DFT results

- IrPtNi2Al4 in I4mm: r2SCAN density of states within about 0.2 eV of the Fermi energy 0.435 states/eV per atom, GH 64.81 GPa, Young's modulus (Voigt–Reuss–Hill average) 175.2 GPa, second-order elastic constant C11 312.9 GPa, second-order elastic constant C12 101.1 GPa, second-order elastic constant C13 180.9 GPa
- LuMnAl in Imma: MACE-MPA-0 (machine-learned potential) V/N 18.2 Å³ per atom
- MgTaBi in P4/nmm: r2SCAN (remark: doubtful: the cell is unstable against strain in DFT) second-order elastic constant C11 85.23 GPa, second-order elastic constant C12 115.7 GPa, second-order elastic constant C13 46.48 GPa, second-order elastic constant C33 133.1 GPa, second-order elastic constant C44 23.72 GPa
- BaYLiS3 in P21/m: GW (G₀W₀@PBE) calculated band-gap energy 3.07 eV
- NaIn2Br3 in Immm: GAM lowest Γ-point phonon frequency excluding acoustic modes (imaginary reported as negative) 26.66 1/cm, average ε∞ 4.374, static refractive index n(0) averaged over directions 2.091
- PbMn2Cl6 in P-31m, ε_[0001] = -2%, uniaxial: PBEsol unit cell dimension a 6.488 angstrom, c-axis length 6.054 angstrom, density 3.986 g/cm^3, nearest-neighbor distance averaged over all atoms 2.536 angstrom, shortest center-to-vertex distance in the Mn coordination polyhedron 2.494 angstrom, longest center-to-vertex distance in the Mn coordination polyhedron 2.494 angstrom
- MnPtTe in R3m: r2SCAN V/N 21.0 Å³ per atom
- cubic perovskite potassium niobate: vdW-DF3-opt2 V/N 12.8 Å³ per atom [experiment: KNbO3 (P4mm): volume = 12.98 Å³/atom (diffraction)]
- ordered In0.6Ga0.4N in I-4m2: MACE-MPA-0 (machine-learned potential) ΔEf -0.14 eV per atom
- Fr2KInCl6 in Fm-3m: PET-MAD-S 1.6 (machine-learned potential) lowest Γ-point phonon frequency excluding acoustic modes (imaginary reported as negative) 15.60 1/cm
- Mn2IrCo2PdGa2 in P-4m2: LAK net magnetic moment μ 1.22 μB per atom
- Hf2Zr3N4 in P-3m1, +3% biaxial strain in the (0001) plane: r²SCAN-L V/N 13.7 Å³ per atom
- Pb4GeS2Se3 in R-3m, -1.5% (11-20) biaxial strain: SevenNet-l3i5 (machine-learned potential) V/N 26.9 Å³ per atom
- LaFCl2 in R3m, ε_[1-100] = +1%, uniaxial: PBEsol+D3 (remark: doubtful: it relaxed to a cell whose proportions differ from the given one's by over 8%) hole eff. mass (directional harmonic avg.) 0.928 m0, E(ε) − E(0) 0.591 meV atom⁻¹, uniaxial stress (tension positive) 0.840 GPa
- ordered Hf0.5Zr0.5Si2C3 in Cm: TASK hole eff. mass (directional harmonic avg.) 0.859 m0
- copper aluminum diselenide (CuAlSe2) in Fdd2: PET-OMAD-S (machine-learned potential) V/N 21.3 Å³ per atom [experiment: CuAlSe2 (I-42d): volume = 21.54 Å³/atom (diffraction)]
- Zr3NbCN3 in Amm2: HSE06 (remark: without LO-TO splitting) maximum zone-center phonon frequency (no LO-TO splitting) 653 1/cm
- Al7P2AsSb4 in R3m: r2SCAN calculated smallest direct gap 0.750 eV
- MgMn2PbO6 in R3: PBEsol density of states within about 0.2 eV of the Fermi energy 0.236 states/eV per atom, spin polarization P close to the Fermi level 91.86 %, maximum site-projected spin moment 2.861 μ_B
- Ti3Cu2Al4 in C2/m: r2SCAN calculated band-gap energy 0.00 eV
- GeSb6S10 in R-3m, +3% (0001) biaxial strain: B3PW91 calculated smallest direct gap 1.200 eV
- Mn3Co4Si in P4/mmm: SOGGA density of states within about 0.2 eV of the Fermi energy 0.559 states/eV per atom, spin polarization P close to the Fermi level 87.77 %, maximum site-projected spin moment 2.988 μ_B
- PbMgSSe in R-3m, R3m ordering, 12% unlike pairs: r2SCAN ΔEf -1.05 eV per atom
- ordered ZrTaSi0.25Ge0.75 in Pm: PET-OMAD-S (machine-learned potential) V/N 17.9 Å³ per atom
- Rh2Pd3 in R-3m, under an applied pressure of 4 GPa: r²SCAN+rVV10 density of states within about 0.2 eV of the Fermi energy 1.648 states/eV per atom
- Sr2SnH8 in C2/m, +2% (001) biaxial strain: HSE06 unit cell dimension a 10.08 angstrom, b lattice parameter 7.686 angstrom, c-axis length 4.587 angstrom, density 3.007 g/cm^3, nearest-neighbor distance averaged over all atoms 2.055 angstrom, shortest center-to-vertex distance in the H coordination polyhedron 1.782 angstrom
- Ge9C in I-4: r2SCAN calculated smallest direct gap 0.645 eV
- AuAgCl6 in P312, +0.75% (0001) biaxial strain: PET-MAD-S 1.6 (machine-learned potential) E(ε) − E(0) 0.409 meV atom⁻¹, average in-plane stress (σxx + σyy)/2 (tensile > 0) 0.366 GPa
- CuFeBr2I2 in P1, +1% biaxial strain in the (010) plane: HSE06 hole eff. mass (directional harmonic avg.) 2.318 m0, maximum site-projected spin moment 3.932 μ_B, E(ε) − E(0) 0.327 meV atom⁻¹, average in-plane stress (σxx + σyy)/2 (tensile > 0) 0.138 GPa
- Cu3AgZn2Si2Te8 in C2: WC+SOC calculated band-gap energy 0.00 eV
- Cs2NaNF6 in Fm-3m, at 6 GPa: HSE06 unit cell dimension a 8.298 angstrom, density 4.845 g/cm^3, nearest-neighbor distance averaged over all atoms 2.083 angstrom, shortest center-to-vertex distance in the Cs coordination polyhedron 2.947 angstrom, longest center-to-vertex distance in the Cs coordination polyhedron 2.947 angstrom, dilatation ΔV/V -10.75 %
- PbZnTe2 in R-3m, under an applied pressure of 1 GPa: r2SCAN unit cell dimension a 4.266 angstrom, c-axis length 21.50 angstrom, density 7.758 g/cm^3, nearest-neighbor distance averaged over all atoms 2.975 angstrom, shortest center-to-vertex distance in the Te coordination polyhedron 2.896 angstrom, longest center-to-vertex distance in the Te coordination polyhedron 3.211 angstrom